orthorhombic HfGeO$_{4}$ (hafnium germanate) (space group Cmmm), (100) slab, 13.1-Å-thick slab
functional: HSE06@PBE
theoretical band gap E$_{g}$: 2.65 eV

trigonal GaAlAsSb (11$\bar{2}$0) surface (space group P3m1), 8.4-Å-thick slab
functional: r2SCAN
theoretical band gap E$_{g}$: 1.31 eV

CdCl2-type cobalt chloride (space group R$\bar{3}$m), 2D form, 4-layer
functional: PBE+U
theoretical band gap E$_{g}$: 2.85 eV
lab value: CoCl2 (R-3m): band gap 3.9 eV (film, 1 layer, scanning tunnelling spectroscopy at low temperature)

rhombohedral Sn$_{4}$As$_{3}$ (10$\bar{1}$1) surface (space group R$\bar{3}$m), 10.6-Å-thick slab
functional: PBEsol
theoretical band gap E$_{g}$: 0.00 eV
lab value: bulk Sn4As3 (laitakarite type, R-3m): band gap 0 eV (a metal, no gap)